Simulation summary

formula  space group  case  method  remark  V/N [A^3/atom]  experiment
rhombohedral ZnAl₂SnO₆  R3  -  DFT-PBEsol  -  9.8  -
rhombohedral OsGaCl₆  R-3m  -  DFT-r2SCAN  not the ground state; doubtful: two programs disagree under PBEsol  33.2  -
orthorhombic RbNa₂H₃  Immm  -0.75% strain applied along the [001] axis  DFT-HSE06  -  18.4  -
rhombohedral Mg₂AlNbO₆  R3  -  DFT-PBEsol  -  10.1  -
B2 HfRh  -  -  DFT-PBEsol  -  16.8  volume = 16.80 Å³/atom (diffraction)
monoclinic Ag₂ZnSiSTe₃  Cm  -  PET-OMAD-S (machine-learned potential)  -  26.7  -
orthorhombic InAl₃P₃As  Pmm2  pressurized to 3 GPa  GFN1-xTB (tight binding)  -  21.7  -
tetragonal Pt₃Au  P4/mmm  -  SevenNet-l3i5 (machine-learned potential)  -  16.3  -